DFT-HSE06 gives tetragonal Na2S4SnZn in I-4 a computed minimum vertical gap between the valence and conduction bands of 3.13 eV. Experimentally, it has a band gap of 3.1 eV (tetragonal).
a fit to the RPA's screening (on r2SCAN's bands) gives monoclinic GaSe in C2/m a screening wavenumber of 1.19 Å⁻¹.
DFT-r2SCAN predicts that tetragonal HNiTi in P4/mmm has a computed energy gap of 0.00 eV.
r2SCAN+rVV10 predicts that tetragonal FHg2ISr in P4/nmm has a formation energy per atom of -1.86 eV per atom.
r2SCAN+rVV10 predicts that Cs4Au2BiP in Amm2 has a density of 6.33 g/cm³, a formation energy with respect to competing phases of 18 meV per atom and a cohesion energy of 2.66 eV per atom.
a constant relaxation time in r2SCAN with spin-orbit coupling predicts that trigonal HfSSe in P3m1 (temperature: 600, doping: 21) has a Seebeck coefficient at 600 K and an electron concentration of 10²¹ cm⁻³ in the constant relaxation time approximation of -134 μV/K and a thermopower at 600 K for hole doping of 10²¹ cm⁻³ within the constant scattering time approximation of 77 μV/K.
DFT-r2SCAN predicts that orthorhombic NiP in Pbca has an average volume per atom of 12.5 Å^3/atom. In the lab, it shows a volume of 12.72 Å³/atom (diffraction).
DFT-PBEsol gives orthorhombic Pt8Si in Cmmm (wavelength: 633, thickness: 10) a b* color value (+ yellow, − blue) of 6, a CIE 1976 a,b chroma of 6, an α_sol (flat surface) of 28 %, a T_vis (daylight, 10 nm thick film) of 22 %, a bandwidth of hyperbolic dispersion of 0.00 eV and a polarization-dependent reflectance difference (633 nm) of 4 points.
DFT-r2SCAN predicts that Ra2PbF6 in Fmm2 has an ε(0) of 11.8.
r2SCAN with spin-orbit coupling, by independent particles and with the shift to HSE06's gap gives rhombohedral BiC2LiO6 in R-3 (gap: HSE06, wavelength: 589, thickness: 500) a polarization anisotropy of the absorption onset with spin-orbit coupling of 0.00 eV, an α_SOC(589 nm) of 0.00 per μm, an independent-particle electronic dielectric constant ε∞ with SOC of 3.84 and an Abbe number νd with spin-orbit interaction included of 21.5.
r2SCAN+D4 predicts that PSBr in P21/c has a density of 2.95 g/cm³ and a formation energy with respect to competing phases of 22 meV per atom.
r2SCAN+rVV10 gives monoclinic AgBr3Cl3Nb in C2 an average volume per atom of 28.6 Å^3/atom.
DFT-PBEsol predicts that trigonal CI2Zr2 in P-3m1 has a resistivity ρ at 300 K of 37.8 micro-ohm cm.
DFT-PBEsol predicts that V2Pd in P4/nmm (wavelength: 633, thickness: 10) has a CIE 1976 a,b chroma of 3, an α_sol (flat surface) of 34 %, a T_vis (daylight, 10 nm thick film) of 15 %, a bandwidth of hyperbolic dispersion of 0.00 eV, a polarization-dependent reflectance difference (633 nm) of 5 points and a mean absorption cross section per unit volume of a small sphere in water at wavelengths from 400 to 700 nm of 9.6 μm² per μm³.
r2SCAN+rVV10 predicts that orthorhombic CdCl in Immm has a formation energy per atom of -1.00 eV per atom.
DFT-r2SCAN gives BiHg2Cl5 in Pmc21 a formation energy per atom of -0.85 eV per atom.
r2SCAN+rVV10 gives tetragonal BaFKN6 in I4/mcm a formation energy per atom of -0.82 eV per atom.
isotropic Eliashberg theory in PBEsol predicts that hexagonal Ba5Ga5Pb in P-6m2 has an isotropic Migdal–Eliashberg critical temperature of 0.6 K.
r2SCAN+rVV10 predicts that chalcopyrite CdGeP2 in I-42d has an average volume per atom of 22.2 Å^3/atom. When CdGeP2 (I-42d) is measured, the volume is 22.15 Å³/atom (diffraction).
DFT-r2SCAN predicts that hexagonal BiH2Y in P63/mmc has an average volume per atom of 16.9 Å^3/atom.
DFT-r2SCAN gives rhombohedral Al2CuHo in R-3m (remark: 4f moments left out) a net magnetic moment μ of 0.00 μB/atom.
DFT-r2SCAN predicts that tetragonal N2TiZn in P-4m2 has a net magnetic moment μ of 0.00 μB/atom.
DFT-HSE06 gives alpha-Cl2Zn a computed energy gap of 5.59 eV.
r2SCAN, of the electrons alone, at long wavelengths predicts that rhombohedral Ge2O8Pb2Th in R-3m has a birefringence Δn of 0.086 and an index of refraction of 2.200.